First-principles data

crystal; space group; case; method; remark; result; experimental value
BaO6PdSrZr; F-43m, cubic; -; HSE06; doubtful: the cell and its end members may not have kept one structure; alloy formation enthalpy from the Fm-3m parent compounds Ba2ZrPdO6 and Sr2ZrPdO6 4.585 meV/atom; -
Mo2P4TaW; Amm2, orthorhombic; -; PET-OMat-S (machine-learned potential); -; "polycrystalline shear modulus in the Voigt-Reuss-Hill approximation 134.5 GPa; Hill-averaged Young's modulus 332.1 GPa; Poisson's ratio (Voigt–Reuss–Hill average) 0.235; vL (polycrystal) 6.399 km s⁻¹; transverse sound velocity vt of the polycrystalline aggregate 3.765 km s⁻¹; Debye characteristic temperature from elastic data 504.9 K"; -
BaFeO6Se; P312, trigonal; -; TASK; -; magnetization M 0.2 μ_B/atom; -
AlGa2N3; I-4m2, tetragonal; at p = 7.5 GPa; B3LYP; -; calculated band-gap energy 4.5 eV; AlGa2N3 (alloy, P63mc): band gap = 4.09 eV (film, photoluminescence peak)
F6Li2Si; P-31m, trigonal; -; vdW-DF2; without LO-TO splitting; maximum zone-center phonon frequency (no LO-TO splitting) 638 cm-1; -
LuAlCO; P63mc; -; PBEsol; -; "softest optical mode frequency at q = 0 (negative if unstable) 72.86 cm-1; mean electronic dielectric constant ε∞ 7.494; average lattice thermal conductivity at 300 K 20.92 W m⁻¹ K⁻¹; phonon thermal conductivity κph in the plane normal to c at 300 K 22.86 W m⁻¹ K⁻¹; average κL at 300 K (isotopically pure) 20.94 W m⁻¹ K⁻¹; zero-frequency electronic refractive index (directional average) 2.737"; -
AlO3Sb; R3m, rhombohedral; -; r2SCAN; -; volume per atom 11 A^3/atom; -
InN6Y5; P2/m, monoclinic; +0.8% (010) biaxial strain; r2SCAN; -; calculated min. direct gap 1.058 eV; -
K3SeTaTe3; R3m, rhombohedral; [1-100] axis strained uniaxially by +2.4%; PBEsol; -; softest optical mode frequency at q = 0 (negative if unstable) 43.87 cm-1; -
SnFCl; P4/nmm; -; PBEsol+U; -; volume per atom 19 A^3/atom; SnFCl (Pnma): volume = 22.59 Å³/atom (diffraction)
In2LaPd; Cmcm, orthorhombic; -; SOGGA; -; volume per atom 23 A^3/atom; volume = 23.24 Å³/atom (diffraction)
Bi2Se5Sn; P1, triclinic; -; r²SCAN+D3(BJ); -; static εr 15; -
ordered Zr0.5Ti0.5N; R-3m, rhombohedral; -; r²SCAN+D3(BJ)-ATM; -; formation energy per atom -2.0 eV atom⁻¹; -
Ba6ZrSe5O3; Fmm2; -; PBEsol; -; effective mass of electrons 0.40 m0; -
Al4GeNi; P4/mmm, tetragonal; -; LDA; -; softest optical mode frequency at q = 0 (negative if unstable) 127.6 cm-1; -
AgAl4Cu; P3m1, trigonal; -; PET-OMAD-S (machine-learned potential); -; softest optical mode frequency at q = 0 (negative if unstable) 51.37 cm-1; -
BeMg2Zn2Te5; R3m; -2.4% uniaxial strain along [1-100]; PBEsol; -; "strain energy 2.756 meV/atom; uniaxial stress σ (positive in tension) -1.274 GPa"; -
delta′-NTi2; -; -1% (001) biaxial strain; GFN1-xTB (tight binding); -; "strain energy 1.630 meV/atom; mean biaxial stress (tension positive) -2.303 GPa"; -
Mo2InGaO6; Pm; -; r2SCAN; without LO-TO splitting; maximum zone-center phonon frequency (no LO-TO splitting) 678 cm-1; -
CaSnTe2; P4/mmm, tetragonal; biaxially strained by -4.5% in the (001) plane, cell otherwise fixed; revTPSS; -; "strain energy 56.21 meV/atom; mean biaxial stress (tension positive) -7.044 GPa"; -
Au3BiS4; I-42m, tetragonal; -; PBEsol; without LO-TO splitting; maximum zone-center phonon frequency (no LO-TO splitting) 283 cm-1; -
Ti4BN3; Pm-3m; -; HSE06; -; DOS near EF (about ±0.2 eV) 0.282 states/eV per atom; -
Fe2MnTi3; P4/mmm, tetragonal; at p = 2 GPa; SCAN; -; "DOS near EF (about ±0.2 eV) 0.478 states/eV per atom; near-EF spin polarization -54.46 %; highest spin moment of any atom 0.866 Bohr magnetons"; -
Ti2Se; P63/mmc; -; BEEF-vdW; -; DOS near EF (about ±0.2 eV) 0.686 states/eV per atom; -